Calculated properties

[r²SCAN] tetragonal Sc₂Ni₂GeTe(103) slab [I4̄2d], spin-unpolarized (remark: may be polar): surface energy per unit area = 1.53 J m-2
[r²SCAN] C14 Laves phase ZrRu₂(202̄1) slab: surface energy per unit area = 2.57 J m-2
[r²SCAN] Co2Si [Fm-3m] (remark: the magnetic order is undecided): maximum local magnetic moment = 0.54 Bohr magnetons, J_s = 0.00 T, absolute DOS spin polarization at E_F = 0.00 %, magnetic energy difference ΔE = E_other − E_FM (lowest-energy other order) = -3 meV per magnetic atom
[HSE06 with spin-orbit coupling] Sr2Pb [C2/m]: E_g (HSE06+SOC) = 0.00 eV, topological gap (HSE06) = 0.00 eV
[r²SCAN] tetragonal CuGa₂AsSe₂(001) slab [I4̄m2] (remark: may be polar): surface energy per unit area = 1.14 J m-2
[GGA-PBEsol] orthorhombic W₂Si₃O₁₂ [Cccm]: total magnetic moment per atom = 0.00 Bohr magnetons per atom
[HSE] orthorhombic Ge₂ON₂ [Cmc2₁]: volume per atom = 13.9 Å3/atom; vs lab value: volume 13.68 Å³/atom (diffraction)
[HSE] orthorhombic Cs₃YBiSb [Pbcm]: computed E_g (direct) = 1.08 eV, computed band-gap energy (incl. SOC) = 0.91 eV
[r²SCAN] cubic Sc₃CCl₃ [I4₁32]: ΔE_f = -1.80 eV per atom
[r²SCANh] monoclinic YAu₈Sc₇S₁₆ [Pm]: total (electronic + ionic) dielectric constant = 14.9
[HSE] cubic Be₄PoTe₃ [P4̄3m], temperature: 300: maximum directional lattice thermal conductivity κ_lat at T = 300 K (BTE with HSE06 force constants) = 44.49 W/(m K), average isotopically pure lattice thermal conductivity at 300 K (BTE, HSE06) = 64.54 W/(m K), proportion of heat-carrying phonon scattering due to 4-phonon interactions at 300 K (Peierls-Boltzmann equation, HSE06 hybrid functional) = 8.6 %, Λ_50 at 300 K (phonon BTE, HSE06) = 172.9 nm, aa component of the lattice thermal conductivity tensor at 300 K (phonon Boltzmann equation, DFT-HSE06) = 44.49 W/(m K), BTE-calculated LTC along the b axis at 300 K using HSE06 = 44.49 W/(m K)
[r²SCAN] monoclinic Be₂VN₃ [Cc]: total magnetic moment per atom = 0.00 Bohr magnetons per atom